PET-OMAD-S (machine-learned potential) predicts that ordered Zr<sub>0.5</sub>Ti<sub>0.5</sub>N (P-6m2, no. 187) (-1.5% (0001) biaxial strain) has a lowest q = 0 optical phonon frequency ν<sub>opt</sub> (minus sign if imaginary) of 209.5 cm-1.
PBE gives H2 Mo1 O6 Sn1 (R-3, no. 148) a lattice parameter along the a axis of 4.692 Å, a unit-cell parameter c of 14.32 Å, a calculated density of 5.704 g/cm^3 and a mean nearest-neighbour (NN) spacing of 1.563 Å.
PBE predicts that As1 In2 N1 (R3m, no. 160) ((0001) biaxial strain, ε<sub>∥</sub> = -3%, ε<sub>⊥</sub> = 0) has a mean nearest-neighbour (NN) spacing of 2.287 Å, a shortest N–X distance (X in the first shell) of 2.166 Å and a distance from N to its farthest first-shell neighbor of 2.273 Å.
SevenNet-l3i5 (machine-learned potential) predicts that Mg3 O7 Zn4 (R3m, no. 160) (R3m-ordered, unlike-pair fraction 43%) has a ΔE relative to the R3m ordered structure (29% unlike pairs) of -2.877 meV atom⁻¹.
LDA gives manganous pyrophosphate (C2/m, no. 12) (relaxed from C2) (remark: not the ground state) a calculated density of 3.905 g/cm^3, a mean nearest-neighbour (NN) spacing of 1.630 Å, a lattice parameter along the a axis of 6.530 Å, a b-axis length of 8.416 Å, a unit-cell parameter c of 4.503 Å and a β (conventional cell) of 102.7 degrees. Measurements on Mn2P2O7 (C2/m) find a density of 3.707 g/cm³ and a = 6.62, b = 8.578, c = 4.538 Å (powder, 296 K, X-ray diffraction, on the paper's own axes).
MACE-MPA-0 (machine-learned potential) predicts that Cr1 O3 V1 (R-3, no. 148) has a compression modulus of 212 GPa.
PBE predicts that C1 Co2 Zn1 (Fm-3m, no. 225) has an average DOS within approximately ±0.2 eV of the Fermi level of 0.721 states/eV per atom and an average electron speed at the Fermi level of 1.723 10⁵ m/s.
rev-vdW-DF2 predicts that ordered GeS<sub>0.25</sub>Se<sub>0.75</sub> (Pm, no. 6) (under uniaxial strain of -1% in the [001] direction) (remark: doubtful) has a hole conductivity effective mass (directional harmonic mean) of 0.439 m_0.
PBEsol+D3 gives Ca1 Te4 Zn3 (Amm2, no. 38) an average electron effective mass of 0.11 m_0.
SevenNet-l3i5 (machine-learned potential) gives CaRuO2Se (P4/mmm) an atomic volume of 16.3 Å³/atom.
WC predicts that strontium hafnium oxide (P4/mbm, no. 127) has an enthalpy of formation of -3.57 eV/atom. In the lab, SrHfO3 (Pnma) shows a formation enthalpy of -426.26 kcal/mol, or -3.6969 eV/atom (298 K).
HSE06@PBE gives Sn2GeSi3N8 (Pm) (+2.25% biaxial strain in the (001) plane) a calculated lowest direct bandgap of 3.290 eV.
PBE gives O6 Pb1 Sr1 Ti2 (Fm-3m, no. 225) an enthalpy of formation of -2.69 eV/atom.
PBEsol predicts that Ga1 In1 Lu2 O6 (P-3m1, no. 164) (in the unit cell of Sc<sub>2</sub>InGaO<sub>6</sub>) has a calculated band gap E<sub>g</sub> of 1.61 eV.
PBEsol predicts that Cd1 Mn1 Te2 (Pmmm, no. 47) (applied [010]–[100] shear of +1.2%) has a magnetic moment per atom of 0.00 μ_B/atom.
r²SCANh predicts that berlinite (aluminum orthophosphate) (at 15 GPa) has a calculated lowest direct bandgap of 8.123 eV.